First-principles data

crystal & symmetry & system & functional & result & lab value \\
\hline
cubic SnNF & F$\bar{4}$3m & - & r²SCAN & Hill-averaged Poisson ratio 0.281; aggregate compressional wave velocity V$_P$ 6.338 km/s; S-wave velocity of the polycrystalline material 3.498 km/s; Debye temperature derived from elastic moduli 509.0 K & - \\
cubic PdAl$_2$ & Fm$\bar{3}$m & - & PBE & V/N 17.5 Å3/atom & - \\
scheelite-type AgTcO4 & I41/a & +1% uniaxial strain along [001] & r2SCAN+SOC & m$_e$* 1.15 m0 & - \\
cuprostibite (Cu$_2$Sb) & - & - & r²SCAN & formation energy 0.02 eV per atom & formation enthalpy = -12 kJ/mol (thermochemical compilation) \\